[DFT (PBE)] HfO6SnZr (#156), at a pressure of 15 GPa: theoretical lowest direct band-gap energy E_dir = 3.263 eV
[WC] Al9NbTaTi (#42), +3% [001]/[010] shear strain: density of states within about 0.4 eV of the Fermi energy = 0.270 states/eV per atom
[DFT-LDA] Ag2Co5Cu (#156): density of states within about 0.2 eV of the Fermi energy = 0.893 states/eV per atom, spin polarization near E_F = -58.23 %, highest spin moment of any atom = 1.561 μ_B
[PBE+U] Dy2EuO4 (#62): length of lattice vector a = 10.14 angstrom, unit-cell parameter b = 3.430 angstrom, lattice parameter c = 11.99 angstrom [experimental value: a = 10.067 Å (powder X-ray diffraction, on the paper's own axes)]
[DFT (PBE)] GaNi2PTi2 (#160): lowest Γ-point phonon frequency excluding acoustic modes (imaginary reported as negative) = 138.5 cm-1
[rigid-ion Morse (force field)] ordered Mg2Ge0.5Si0.5O4 (#156), uniaxially strained by +1.6% along [0001]: energy relative to the unstrained structure = 2.427 meV per atom, axial stress under uniaxial loading (tensile positive) = 4.404 GPa
[DFT (PBE)] FeGe2O6Ta (#123): density of states within about 0.2 eV of the Fermi energy = 0.434 states/eV per atom, spin polarization near E_F = -74.39 %, highest spin moment of any atom = 2.173 μ_B
[r2SCAN meta-GGA] CaCH2O3Cl (#12), under biaxial strain of -1.5% in the (001) plane, other dimensions fixed: average nearest-neighbor distance ⟨d_NN⟩ = 1.403 angstrom, min. Ca–1NN distance = 2.406 angstrom, maximum first-shell bond length around calcium = 2.469 angstrom
[CHGNet 0.3.0 (machine-learned potential)] MoWO5 (Amm2): lowest Γ-point phonon frequency excluding acoustic modes (imaginary reported as negative) = -65.91 cm-1
[PET-MAD-S 1.6 (machine-learned potential)] M'-yttrium tantalate, +1% equibiaxial strain in (100): energy relative to the unstrained structure = 1.969 meV per atom, half-trace of the in-plane stress tensor (compression negative) = 2.580 GPa
[rev-vdW-DF2] PtPdSe3S (P21), +3% uniaxial strain along [010]: energy relative to the unstrained structure = 7.297 meV per atom, axial stress under uniaxial loading (tensile positive) = 3.671 GPa
[DFT (PBEsol)] BaCaFeH6 (#216) (remark: doubtful): static dielectric constant = 15.0
[MS2] Li2Sn5 (P4/mbm) (remark: doubtful: the k-mesh, or the interpolation on it, may be too coarse): density of states within about 0.4 eV of the Fermi energy = 0.336 states/eV per atom
[DFT (PBEsol)] ordered Hf0.75Zr0.25O2 (#1), +1.5% [010]/[001] shear strain: energy relative to the unstrained structure = 0.807 meV per atom, σ_shear = 1.509 GPa
[DFT-LDA] Na3InF6 (Fm-3m): V/N = 14.3 A^3/atom
[PBE+U] FeLiO4W (#95): magnetization M = 0.43 μ_B/atom
[RPBE] scheelite-type silver pertechnetate (remark: doubtful: it includes the strain energy of another functional's geometry): formation enthalpy = -0.99 eV/atom
[DFT (PBE)] Cd2S3Zn (#156), lattice fixed to that of Cd2ZnSe3: elastic stiffness coefficient c33 = 67.70 GPa, elastic stiffness coefficient c44 = 18.00 GPa, VRH Poisson's ratio = 0.227, isotropic aggregate V_P = 3.741 km/s, transverse acoustic velocity v_T in polycrystalline form = 2.223 km/s, Debye characteristic temperature from elastic data = 242.8 K
[DFT-LDA] Mg2S6ScTa (#225) (remark: doubtful: it includes the strain energy of another functional's geometry): formation enthalpy = -0.94 eV/atom
[LAK] wurtzite manganese(II) oxide, ferromagnetic (0001) sheets with alternating magnetization: magnetization M = 0.00 μ_B/atom
[PBE+U] C2FeLiO6 (#155), uniaxially strained by +1.5% along [0001]: highest spin moment of any atom = 4.222 μ_B
[PBE+D3] aluminum: K_0 = 84 GPa [experimental value: bulk modulus 70 GPa (approximate)]
[PET-OMat-S (machine-learned potential)] ClIn2Sb (#166): formation enthalpy = -0.38 eV/atom
[PET-OMAD-S (machine-learned potential)] indium monotelluride, 2D sheet: average two-dimensional elastic modulus E_2D = 15.31 N/m
[RPBE] WP (Fm-3m), at 2.5 GPa: density of states within about 0.2 eV of the Fermi energy = 1.004 states/eV per atom
[SevenNet-0 (machine-learned potential)] FeB-type titanium monosilicide, uniaxially strained by -2.4% along [010]: V/N = 14.9 A^3/atom
[rSCAN] TiCoNi2Al4 (Pm) (remark: doubtful: it includes the strain energy of another functional's geometry): formation enthalpy = -0.29 eV/atom
[r2SCAN meta-GGA] CoNi4Si10 (#87), +3% [001]/[100] shear strain: theoretical band gap = 0.00 eV
[r2SCAN meta-GGA] AgSn3 (#187): density of states within about 0.2 eV of the Fermi energy = 0.448 states/eV per atom, ⟨v_F⟩ = 10.19 10⁵ m/s
[DFT (PBEsol)] NbSi4W (#11), -1.2% equibiaxial strain in (001): V/N = 13.6 A^3/atom
[DFT (PBE)] LaScO3 (Pmm2): V/N = 15.2 A^3/atom [experimental value: LaScO3 (Pnma): volume 13.31 Å³/atom (diffraction)]
[DFT-LDA] silver tantalate (#167): V/N = 11.6 A^3/atom [experimental value: AgTaO3 (R3c): volume 12.10 Å³/atom (diffraction)]